Simulation summary

With DFT-LDA, we obtain for Ge2ZrSiO6 (space group Pmm2) a calculated minimum direct band gap of 2.251 eV.

With DFT-LDA, we obtain for MgZnO2 (space group P4/mmm) (-4.5% [100] uniaxial strain) a calculated minimum direct band gap of 2.794 eV. Experiment gives MgZnO2 (alloy, P63mc) a band gap of 4.5 eV (film).

Calculations on FeB2 (space group Pnma) ((010) biaxial strain, ε = +2%) with HSE06 hybrid DFT yield a calculated minimum direct band gap of 1.434 eV.

With r2SCAN+D4, we obtain for KLaNBr (space group R3m) ((11-20) biaxial strain, ε = -0.8%) a calculated minimum direct band gap of 2.798 eV.

With DFT (PBE), we obtain for K2As2SnS6 (space group P-3) (+0.75% [11-20] uniaxial strain) a calculated minimum direct band gap of 1.243 eV.

Calculations on Ga2AlN3 (space group P3m1) ((0001) biaxial strain, ε = +1.5%) with HSE06@PBE yield a calculated minimum direct band gap of 3.479 eV. Experimentally, Ga2AlN3 (alloy, P63mc) has a band gap of 4.09 eV (film, photoluminescence peak).

Calculations on Hf3TiS5Se3 (space group P3m1) with HSEsol yield a calculated minimum direct band gap of 0.968 eV.

With GLLB-SC, we obtain for nitratine (NaNO3) (space group R-3c) (+2.25% shear strain between [0001] and [11-20]) a calculated minimum direct band gap of 5.883 eV.

Calculations on TiSe2 (space group P42/nmc) with HSE06 hybrid DFT yield a calculated minimum direct band gap of 0.535 eV. Measurements on TiSe2 (P-3c1) find a band gap of 0.15 eV (film, 1 layer, 10 K, ARPES).

With WC, we obtain for laffittite (AgHgAsS3) a calculated minimum direct band gap of 1.226 eV. When it is measured, the optical gap is 1.9 eV (at an unstated temperature).

Calculations on CsNbWO6 (space group Imma) (+4.5% biaxial strain in the (100) plane, other dimensions held) with r2SCANh yield a calculated minimum direct band gap of 3.822 eV.

Calculations on LiSbO2 (space group Pmma) ((001) biaxial strain, ε = +3%) with DFT-LDA (remark: doubtful: it relaxed to a cell whose proportions differ from the given one's by over 8%) yield a calculated minimum direct band gap of 1.806 eV.

With B3LYP, we obtain for fluorite-type SrF2 a calculated minimum direct band gap of 9.444 eV.

With HSE03, we obtain for AlSc4N5 (space group I4/m) a calculated minimum direct band gap of 2.059 eV.

With PBE0+D3(BJ)-ATM, we obtain for BaSrTi2O6 (space group P4mm) (+1.6% biaxial strain in the (001) plane) a calculated minimum direct band gap of 4.036 eV. Experiment gives BaSrTi2O6 (alloy, Pm-3m) a smallest direct gap of 3.96 eV (film, optical transmittance).

Calculations on GaP (space group R-3m) ((0001) biaxial strain, ε = +0.75%) with GW (G0W0 from PBE) yield a calculated minimum direct band gap of 1.819 eV. Experiment gives unstrained GaP (F-43m) a smallest direct gap of 2.76 eV (E0 transition).

With HSE06@PBE, we obtain for Ge2HfZrO6 (space group R3m) (under 6 GPa pressure) a calculated minimum direct band gap of 4.857 eV.

With mBJ, we obtain for SiGe (space group P3m1) a calculated minimum direct band gap of 1.151 eV.

Calculations on Ga3AlO6 (space group Cm) with HSE06@PBE yield a calculated minimum direct band gap of 4.636 eV. Measurements on Al0.5Ga1.5O3 (alloy, monoclinic beta, C2/m) find a band gap of 5.15 eV (film, XPS energy loss onset).

Calculations on a sheet of ZrPtS2Se2 (+3% uniaxial strain in its plane, at right angles to a shortest lattice vector) with WC yield a calculated minimum direct band gap of 0.788 eV.

Calculations on Li2NbBiO6 (space group R3) ((0001) biaxial strain, ε = +2.4%) with HSE06@PBE yield a calculated minimum direct band gap of 2.756 eV.

Calculations on cubic SrZrO3 (space group Pm-3m) (at 5 GPa) with GW (G0W0 from PBE) yield a calculated minimum direct band gap of 5.270 eV.

Calculations on WMo3Se8 (space group P-6m2) ((0001) biaxial strain, ε = +0.5%) with PBE0@PBE yield a calculated minimum direct band gap of 2.561 eV.

With GLLB-SC, we obtain for MgCd2Te3 (space group P3m1) (+1.2% [11-20] uniaxial strain) a calculated minimum direct band gap of 1.921 eV.